Co4Zn9 (I-43m) / DFT-r2SCAN / K_0 117 GPa
Al20Si4P15 (No. 119) / DFT-r2SCAN / K_0 85 GPa
TiAlTlSiO6 (No. 88) / r2SCAN+U / K_0 36 GPa
sulvanite-type NbCu3Te4 / DFT-r2SCAN / K_0 34 GPa
BaCoS2O8 (No. 12) / r2SCAN+U / K_0 54 GPa
wurtzite FeN / DFT-PBEsol / K_0 286 GPa [observed: FeN (P63/mmc): bulk modulus = 198 GPa (synchrotron powder XRD in a diamond anvil cell)]
GaZnAsS (No. 160) / r2SCAN+rVV10 / K_0 76 GPa
BeSi2O5 (No. 62) / DFT-r2SCAN / K_0 204 GPa
Co2Al2GeO8 (C2/m) / r2SCAN+U / K_0 198 GPa
MoB2 (No. 141) / DFT-r2SCAN / K_0 326 GPa [observed: MoB2 (R-3m): bulk modulus = 296 GPa (powder, synchrotron XRD in diamond anvil cell)]
Ag2Co2In(PO4)3 (C2/c) / r2SCAN+U / K_0 129 GPa
TiRuRhAl (F-43m) / DFT-r2SCAN / K_0 227 GPa
Ga7N6 (No. 160) / DFT-r2SCAN / K_0 174 GPa
CoFe3P4O16 (No. 6) / r2SCAN+U / K_0 61 GPa
Sc4SbSeBr4 (No. 156) / DFT-r2SCAN / K_0 20 GPa
In2BiSe4 (No. 74) / r2SCAN+rVV10 / K_0 53 GPa